- TlNi2Se2(101) surface (space group #139), slab thickness = 3.7 Å: LDA (remark: doubtful: it includes the strain energy of another functional's geometry) surface energy σ 0.75 J/m²
- CuAl4 (space group I4/mmm), neutral Al-on-Cu antisite, 25-atom cell: LDA+U (remark: doubtful: the k-mesh, or the interpolation on it, may be too coarse) N(E) within ~0.4 eV of E_F 0.331 states/eV per atom
- orthorhombic CrB(100) surface, slab thickness = 8.7 Å: PBEsol average distance from each atom to its closest neighbor 1.931 Å, vertical distance between the film's topmost and bottommost nuclei 7.214 Å, minimum interatomic distance 1.726 Å
- GaAs (space group #136): LDA volume per atom 23.6 A^3/atom [experiment: GaAs (F-43m): volume 22.59 Å³/atom (diffraction)]
- Cu3BaS3 (space group #148), Cl at the S position (ClS), sublattice concentration 1/12: PBEsol ΔE_sub -0.72 eV
- Bi2Si3O9 (space group #176), Gd at the Bi position (GdBi), sublattice concentration 1/4: HSE06 ΔE_sub -5.82 eV
- NiSrGe2(100) surface (space group #65), slab thickness = 6.2 Å: HSE06 (remark: doubtful: it includes the strain energy of another functional's geometry) surface energy σ 0.94 J/m²
- GaZnAgS3 (space group #8), Hg at the Ag position (HgAg), sublattice concentration 1/6: HSE06 calculated largest gap near E_F 1.492 eV, calculated occupied-unoccupied gap 0.000 eV